zirconium monotelluride (space group P-6m2, no. 187) by DFT (r2SCAN) -> a 3.806 Å, c lattice constant 3.869 Å, ρ 7.489 g/cm3, mean nearest-neighbor separation 2.927 Å, average distance from Te to its 6 nearest neighbors 2.927 Å [observed: a = 3.763, c = 3.862 Å (diffraction)]
LaPdCuZn (space group R3m), -3.6% biaxial strain in the (11-20) plane by DFT (r2SCAN) -> a 4.280 Å, c lattice constant 14.09 Å, ρ 8.071 g/cm3, mean nearest-neighbor separation 2.590 Å, shortest bond length from Cu to its first coordination sphere 2.470 Å, maximum distance from Cu to its first-shell neighbors 3.132 Å
AlB4P3As2 (space group R3m, no. 160), under 3 GPa by DFT (r2SCAN) -> a 3.369 Å, c lattice constant 42.14 Å, ρ 3.765 g/cm3, mean nearest-neighbor separation 2.009 Å, shortest bond length from P to its first coordination sphere 1.944 Å, maximum distance from P to its first-shell neighbors 2.039 Å
chalcopyrite zinc germanium diphosphide by DFT (r2SCAN) -> a 5.445 Å, c lattice constant 10.73 Å, ρ 4.177 g/cm3, mean nearest-neighbor separation 2.339 Å [observed: a = 5.465, c = 10.771 Å (chalcopyrite), density = 4.175 g/cm³ (chalcopyrite)]
CaPdAg4 (space group F-43m, no. 216), biaxial ε∥ = +1%, (111) plane by DFT (r2SCAN) -> a 7.753 Å, ρ 8.241 g/cm3, mean nearest-neighbor separation 2.873 Å, shortest bond length from Ca to its first coordination sphere 3.205 Å, maximum distance from Ca to its first-shell neighbors 3.370 Å, out-of-plane strain normal to (111) -0.904 %
ZnIn2SSe3 (space group P1) by hybrid DFT (HSE06) -> a 5.714 Å, b-axis length 5.715 Å, c lattice constant 7.020 Å, ρ 4.964 g/cm3, mean nearest-neighbor separation 2.453 Å, average distance from In to its 4 nearest neighbors 2.571 Å
AlGaTe3 (space group Cc), -1% biaxial strain in the (100) plane by hybrid DFT (HSE06) -> a 7.437 Å, b-axis length 12.53 Å, c lattice constant 7.350 Å, ρ 4.984 g/cm3, mean nearest-neighbor separation 2.589 Å, shortest bond length from Te to its first coordination sphere 2.548 Å
Ga2AlN3 (space group I-4m2), at 5 GPa by DFT (r2SCAN) -> a 3.132 Å, c lattice constant 13.24 Å, ρ 5.329 g/cm3, mean nearest-neighbor separation 1.906 Å, shortest bond length from Al to its first coordination sphere 1.879 Å, maximum distance from Al to its first-shell neighbors 1.879 Å